r2SCAN+rVV10 gives a rhombohedral Zr4O(01-12) slab (R-3) a specific surface energy of 2.21 J/m².
r2SCAN gives interstitial F in Mg2Si (Pnma) a relaxation volume of one F interstitial of 14.4 Å^3 and a change in the cell's net magnetic moment due to a single fluorine interstitial of 0.00 μ_B.
r2SCAN+rVV10 gives trigonal GeSb4Se7 (P-3m1) a ΔH_f of -0.25 eV atom⁻¹.
DD-r2SCANH with spin-orbit coupling predicts that sulvanite-type Cu3TaS4 (P-43m) has a calculated E_g of 3.20 eV. Experiment gives Cu3TaS4 (P-43m) a band gap of 2.83 eV (powder, optical spectroscopy).
r2SCAN gives cubic Y3Ni6Al2 (Im-3m) a total magnetic moment per atom of 0.00 Bohr magnetons per atom.
r2SCAN gives orthorhombic La3Ni (Pnma) a modulus of rigidity (G) of 12 GPa and a modulus of elasticity in tension of 31 GPa.
HSE06 predicts that orthorhombic Ca3GaAs3 (Pnma) has a calculated minimum direct band gap of 1.03 eV and a bandgap calculated with spin–orbit coupling (SOC) of 0.95 eV.
r2SCAN predicts that tetragonal SrNiSi3 (I4mm) has an atomic volume of 17.0 Å3/atom.
HSE06 with spin-orbit coupling where it matters, averaged at 300 K, over all directions predicts that rhombohedral Cu2Cd3P10 (R3m) has a HSE06 mean hole effective mass m_h* of 0.49 m_0.
r2SCAN predicts that cubic Cd16OSe15 (I-43m) (no spin) has a ΔH_f of -0.78 eV atom⁻¹.
an optimally tuned hybrid (PBE-based) predicts that AgMg2InSe4 (Cm) has an optimally tuned short-range exact-exchange fraction of 33.2 % and a Wannier spread Ω of the orbital used for tuning of 2.39 Å².
r2SCAN predicts that a triclinic Ba24FeZr5O36(01-2) slab (P1) has a specific surface energy of 0.64 J/m².